crystal  space group  system  experiment  method  volume [Å³ per atom]
SnZnNa₂S₄  I4̄2m, No. 121  -  -  r2SCAN  24.8
Mg2Cd4TeSSe4  C2/m  -2.25% biaxial strain in the (001) plane  -  PBEsol  21.5
TaTiAl  P4/nmm, No. 129  -  -  PBEsol  16.7
MgSiO₃  R32, No. 155  at 8 GPa  MgSiO3 (Pbca) at ambient pressure: volume = 10.41 Å³/atom (diffraction)  PBEsol  8.4
Ru₃Ta₂  Fmmm, No. 69  -  -  r2SCAN  15.6
Au₂RbCs₃P₂  Pm, No. 6  +1.5% biaxial strain in the (001) plane  -  r2SCAN  34.7
BeMgSi₂As₄  I4̄, No. 82  -  -  HSE06  21.1
InN  -  -  volume = 15.39 Å³/atom (diffraction)  PBEsol  15.4
InGaAl2N4  C2/m  -  -  r2SCAN  9.7
Cs5AgI4  I4/mmm  -  -  r2SCAN+D4  57.5
MgRbH₂F  P4/mmm, No. 123  -  -  r2SCAN+D3(BJ)  13.3
Zn₃HgS₂Se₂  Pm, No. 6  +1% uniaxial strain along [100]  -  MACE-MPA-0 (machine-learned potential)  23.7